In experiments on CrVO4 (Cmcm), the volume is 11.38 Å³/atom (diffraction).
Q: What does r2SCAN give for CrVO$_4$ [I4$_1$md, no. 109]?
A: The mean atomic volume is 9.7 A^3/atom.